The (001) surface plane of Pt2BaB2 (I4/mmm) was studied in LDA, where its surface energy equals 1.08 J/m².
Ni(ClO4)2 (Pa-3) was studied in r2SCAN+U, where its volume equals 11.5 Å³ per atom.
Within r²SCAN, VCsSe2 (P-1) is found to have a formation energy of -1.21 eV per atom.
The (0001) surface plane of InRhMg (P-62m) was studied in r²SCAN, where its surface energy equals 1.18 J/m².
Within Boltzmann equation in r2SCAN, NaCl-type BaPo (temperature: 300) is found to have a mean lattice thermal conductivity at 300 K by the Boltzmann equation in r2SCAN of 5.59 W/(m K), a lattice thermal conductivity in its worst direction at 300 K by the Boltzmann equation in r2SCAN of 5.59 W/(m K), a ratio of the best direction's lattice thermal conductivity to the worst's at 300 K by the Boltzmann equation in r2SCAN of 1.00, a mean width of the phonons, as a share of their frequency, at 300 K by the Boltzmann equation in r2SCAN of 1.11 % and a share of the lattice thermal conductivity that is tunnelling between modes at 300 K by the Boltzmann equation in r2SCAN of 0.71 %.
Within Boltzmann equation in PBEsol, SnCdTl2Te4 (I-42m) (temperature: 300) (remark: relaxed again to a volume 8% smaller than its try's) is found to have a mean width of the phonons, as a share of their frequency, at 300 K by the Boltzmann equation in PBEsol of 8.90 %.
When In0.5Al0.5P (zincblende random alloy, F-43m) is measured, the smallest direct gap is 2.6 eV (film, low-temperature optical absorption). ordered In0.5Al0.5P (P-4m2) was studied in DD-r2SCANH with spin-orbit coupling, where its calculated band gap equals 2.40 eV.
Within r2SCAN+rVV10, the (11-23) surface of KAl3SnP4 (P3m1) (remark: may be polar) is found to have a surface energy of 1.03 J/m².
HfV2O7 (Pa-3) was studied in r2SCAN+U+rVV10, where its lowest optical vibration equals 43 cm⁻¹, its highest vibration at Γ, with the longitudinal shift equals 1061 cm⁻¹ and its width of negative permittivity between 770 and 1250 cm⁻¹ equals 216 cm⁻¹.
As measured, V2O5 (Pmmn) has a band gap of 2.35 eV. Within HSE, V2O5 (P4) is found to have a calculated band gap of 2.62 eV.
Within r²SCAN, the (0001) surface plane of TbPbF5 (P3m1) is found to have a surface energy of 0.27 J/m².
Within LDA, ZrScAcBaO6 (C2/m) is found to have a bulk modulus of 171 GPa.
Ca6Mg(CO3)7 (R-3) was studied in r²SCAN, where its formation energy equals -2.40 eV per atom.
Within phonons alone in PBEsol, with the spins held in order, at 300 K, Fe3Ir (Fm-3m) is found to have a phonon-limited mean free path of electrons at 300 K of 8.2 nm and a phonon-limited resistivity at 300 K of 18.13 μΩ cm.
Within vdW-DF-cx, Au4Pd2Cu3Te12 (P-31m) is found to have a formation energy of -0.08 eV per atom.
As measured, Ni3B7O13I (F-43c) has a volume of 9.08 Å³/atom (diffraction). Within r2SCAN+U, Ni3B7O13I (R3c) is found to have a volume of 9.2 Å³ per atom.